{"formula": "Cd6S3Se2Te", "sg": "P3m1", "xc": "TASK", "hole mass (harmonic mean over directions) [m_e]": 0.404}
{"formula": "F6K2PbZn", "sg": "Fm-3m, cubic", "xc": "optB88-vdW", "volume [Å³/atom]": 18}
{"formula": "Ag2BiCl6Na", "sg": "R3, rhombohedral", "xc": "DFT-LDA", "formation energy [eV/atom]": -1.1}
{"formula": "Ag2CuNi9", "sg": "C2/m, monoclinic", "xc": "r2SCAN meta-GGA", "density of states within about 0.4 eV of the Fermi level [states/eV per atom]": 1.025, "spin polarisation near the Fermi level [%]": -71.30, "highest zone-centre vibration of the computed cell [cm⁻¹]": 279.6, "largest spin moment on one atom [μB]": 0.841, "energy of mixing from Ni3Cu and Ni3Ag in the R-3m structure [meV/atom]": 7.299}
{"formula": "Mg3O4Zn", "sg": "C2/m, monoclinic", "case": "under biaxial strain of +1.5% in the (100) plane", "xc": "rigid-ion Morse (force field)", "volume [Å³/atom]": 10}
{"formula": "TaSi", "sg": "Pnma", "case": "-0.5% uniaxial strain along [001]", "xc": "HSE06 hybrid DFT", "volume [Å³/atom]": 15}
{"formula": "AlGaN2", "sg": "P4/nmm, tetragonal", "case": "under biaxial strain of +0.8% in the (001) plane", "xc": "sX-LDA", "calculated band gap [eV]": 2.9}
{"formula": "AlGaTe5", "sg": "I-4, tetragonal", "xc": "r2SCAN meta-GGA", "calculated band gap [eV]": 1.5}
{"formula": "CsSnF2Br", "sg": "Cm", "xc": "DFT-LDA", "formation energy [eV/atom]": -2.3}
{"formula": "Se4SnZn3", "sg": "I-42m, tetragonal", "xc": "DFT (PBEsol)", "volume [Å³/atom]": 26}
{"formula": "Ba2ScAsO6", "sg": "Fm-3m", "xc": "DFT (PBEsol)", "volume [Å³/atom]": 13}
{"formula": "AlGaIn2P4", "sg": "Pm, monoclinic", "case": "ε_[010] = -2%, uniaxial", "xc": "r2SCAN meta-GGA", "remark": "without LO-TO splitting", "highest zone-center phonon [cm-1]": 424}
{"formula": "Sb2SeS3", "sg": "Cm", "xc": "r²SCAN+D3(BJ)", "hole mass (harmonic mean over directions) [m_e]": 0.450, "highest zone-centre vibration of the computed cell [cm⁻¹]": 376.8, "energy of mixing from SbSe2 and SbS2 in the C2/m structure [meV/atom]": -4.652}
{"formula": "BaSrTe2", "sg": "R-3m, rhombohedral", "xc": "RS-DDH", "calculated smallest direct gap [eV]": 3.282}
{"formula": "KBrCl2", "sg": "R-3m", "case": "+3% shear strain between [1-100] and [0001]", "xc": "HSE06 hybrid DFT", "calculated smallest direct gap [eV]": 4.003, "energy relative to the unstrained cell [meV/atom]": 0.058, "shear stress [GPa]": 0.016}
{"formula": "Mg4O5Zn", "sg": "R-3m, rhombohedral", "case": "under biaxial strain of +0.8% in the (0001) plane", "xc": "r2SCAN meta-GGA", "calculated band gap [eV]": 4.2}
{"formula": "Sn2Pb3Si3", "sg": "R3m", "xc": "DFT (PBEsol)", "formation energy [eV/atom]": 0.3}
{"formula": "orthorhombic Cu2GeSe3", "sg": "Imm2", "case": "-0.5% biaxial strain in the (010) plane", "xc": "DFT (PBEsol)", "remark": "without LO-TO splitting", "highest zone-center phonon [cm-1]": 264}
{"formula": "Al2InP3", "sg": "P3m1, trigonal", "case": "at a pressure of 1 GPa", "xc": "DFT (PBEsol)", "volume [Å³/atom]": 22}
{"formula": "GaN2Sc", "sg": "P2/m, monoclinic", "case": "under biaxial strain of -2.4% in the (100) plane", "xc": "TASK", "calculated smallest direct gap [eV]": 2.217}
{"formula": "Ga2Na2OSe3", "sg": "C2, monoclinic", "case": "ε_[010] = +1%, uniaxial", "xc": "DFT (PBEsol)", "energy relative to the unstrained cell [meV/atom]": 0.278, "uniaxial stress, positive in tension [GPa]": 0.408}
{"formula": "Bi2Pt", "sg": "Fm-3m, cubic", "xc": "optB88-vdW", "remark": "doubtful", "mean Fermi velocity [10⁵ m/s]": 7.993}
{"formula": "BaHMgP", "sg": "P6_3mc, hexagonal", "case": "under biaxial strain of -2% in the (0001) plane", "xc": "r2SCAN meta-GGA", "lowest optical phonon at the zone centre (negative if imaginary) [cm⁻¹]": 68.10, "mean electronic relative permittivity": 6.128, "long-wavelength refractive index (mean over directions)": 2.475}
{"formula": "PtN2", "sg": "Pa-3", "case": "+2.4% biaxial strain in the (001) plane, other dimensions held", "xc": "DFT (PBEsol)", "remark": "doubtful", "mean electronic relative permittivity": 22.20, "long-wavelength refractive index (mean over directions)": 4.711}
{"formula": "MgNa2Se4Sn", "sg": "I-4, tetragonal", "case": "at a pressure of 1 GPa", "xc": "r²SCAN+rVV10", "remark": "doubtful: it relaxed to a cell whose proportions differ from the given one's by over 8%", "volume [Å³/atom]": 27}
{"formula": "AgAuInNi", "sg": "I-4m2, tetragonal", "xc": "r2SCAN meta-GGA", "remark": "doubtful: differences from other cells or methods may come from unequal k-meshes, smearings or other settings", "lowest optical phonon at the zone centre (negative if imaginary) [cm⁻¹]": 104.4}
{"formula": "rubidium azide (RbN3)", "sg": "R-3m, rhombohedral", "xc": "r2SCAN meta-GGA", "volume [Å³/atom]": 23}
{"formula": "InNi4Sn7", "sg": "Amm2, orthorhombic", "xc": "PET-OMat-S (machine-learned potential)", "volume [Å³/atom]": 19}
{"formula": "CaCd2Hg2S5", "sg": "Imm2, orthorhombic", "xc": "PET-OMAD-S (machine-learned potential)", "lowest optical phonon at the zone centre (negative if imaginary) [cm⁻¹]": 17.20}
{"formula": "magnesium ditelluride (MgTe2)", "sg": "Pnnm, orthorhombic", "xc": "DFT (PBEsol)", "remark": "without LO-TO splitting", "highest zone-center phonon [cm-1]": 232}
{"formula": "BaHfN2", "sg": "P4/nmm", "xc": "sX-LDA", "calculated band gap [eV]": 1.8, "lab value": "band gap = 2.17 eV (polycrystal, optical absorption edge)"}
{"formula": "Bi4SSeTe4", "sg": "P2/m, monoclinic", "xc": "vdW-DF2", "bulk modulus [GPa]": 24}